Computed values

Within SevenNet-0+D3(BJ) (machine-learned potential), ordered In0.8Ga0.2As0.4Sb0.6 (Cm, #8) is found to have a lowest optical phonon at the zone centre (negative if imaginary) of 38.33 cm⁻¹.
Within PBE, a Zn atom occupying a Ge lattice site (Zn(Ge)) in ordered Al3Si0.5Ge0.5 (P-6m2, #187) (16.7% Zn) is found to have a density of states within about 0.4 eV of the Fermi level of 0.400 states/eV per atom.
Within HSE06@PBE, Li3Na3Cl4I2 (110) (P2/m, #10) (6.9 Å film) is found to have a theoretical band gap of 5.02 eV.
ordered Ga0.8Al0.2Sb (100) (Imm2, #44) (8.7 Å film) was studied in r2SCAN, where its mean distance to the nearest neighbour equals 2.646 Å, its distance between the film's outermost nuclei equals 7.143 Å and its shortest distance between two atoms equals 2.630 Å.
Within HSE06@PBE, GaAl2N3 (Imm2) is found to have a theoretical band gap of 4.58 eV. Experimentally, GaAl2N3 (alloy, P63mc) has a band gap of 4.87 eV (film, optical transmittance and reflectance).
V12SnGeSi2 (Fm-3) was studied in PBE (remark: doubtful), where its density of states within about 0.4 eV of the Fermi level equals 1.125 states/eV per atom.
A two-dimensional crystal of alpha-vanadium pentoxide (2 layers) was studied in PBE+D3(BJ), where its electron effective mass equals 2.25 m_e.
Al2CuAg2 (010) (Immm, #71) (7.8 Å film) was studied in PBE, where its density of states within about 0.2 eV of the Fermi level equals 0.398 states/eV per atom.
A (110)-oriented slab of zinc selenide (ZnSe) (about 12 Å thick, with O for the outermost Se) was studied in PBEsol, where its electron affinity equals 4.78 eV.
δ-SnAu (10-10) (7.6 Å film) was studied in r2SCAN, where its work function equals 4.33 eV.
A neutral missing Sb atom (v(Sb)) in La2SbBi (R-3m, #166) (28-atom cell) was studied in LDA, where its density of states within about 0.4 eV of the Fermi level equals 0.319 states/eV per atom.
Within r2SCAN+rVV10, neutral Te on the Se site (Te(Se)) (next to 3 Mo) in MoTaSe2Te2 (P3m1, #156) (24-atom cell, from the pure elements) is found to have a formation energy of 0.45 eV.
Within PBE, a C substitutional (C(Ge)) in diamond-cubic germanium (1 in 32) is found to have a substitution energy of 2.21 eV.
monoclinic lanthanum tantalate was studied in PBE, where its lattice constant a equals 7.764 Å, its lattice constant b equals 5.591 Å and its lattice constant c equals 7.862 Å. In experiments on it, a = 7.701, b = 5.561 Å (monoclinic P21/c, ceramic, powder XRD, on the paper's own axes).
Within r2SCAN, a neutral missing Ti atom (v(Ti)) in TiHf2C3 (P-3m1, #164) (24-atom cell, from the pure elements) is found to have a formation energy of 9.55 eV.
SnPbCs2Br6 (P4/mmm, #123) was studied in HSE06, where its theoretical band gap equals 1.32 eV.
Within PBEsol, neutral S on the Sn site (S(Sn)) in SnPb2S2Te (P3m1, #156) (24-atom cell) is found to have a theoretical widest gap near the Fermi level of 0.254 eV and a theoretical gap between filled and empty levels of 0.254 eV.
Within PBE+D2, N substituting for O (site 4 of 4) in YScSi2O7 (C2) (14.3% N) is found to have a net spin moment of the cell of 1 μB and a largest spin moment on one atom of 0.508 μB.
Within r2SCAN, MoTiGe2Si2 (100) (C2, #5) (8.4 Å film) is found to have a density of states within about 0.2 eV of the Fermi level of 0.505 states/eV per atom.
ordered Sr0.5Ca0.5Mo0.5W0.5O4 (I-4, #82) was studied in HSE06@PBE, where its theoretical band gap equals 5.52 eV.
SiGe (P-6m2) was studied in PBEsol, where its theoretical widest gap near the Fermi level equals 0.254 eV and its theoretical gap between filled and empty levels equals 0.254 eV. In the lab, Si0.5Ge0.5 (alloy, amorphous) shows an optical gap of 1.45 eV (film, hydrogenated a-Si,Ge:H, about 50 at.% Ge, glow discharge, Tauc plot).
Mo3CrC2N2 (11-20) (P-6m2, #187) (4.2 Å film) was studied in r2SCAN (remark: doubtful), where its work function equals 4.05 eV.
CoRuSi2 (110) (P4/mmm, #123) (6.2 Å film) was studied in PBE, where its surface energy equals 1.16 J/m2.
The (110) surface of MnCrGe2 (Fm-3m) (6.2 Å film) was studied in LDA, where its surface energy equals 1.27 J/m2.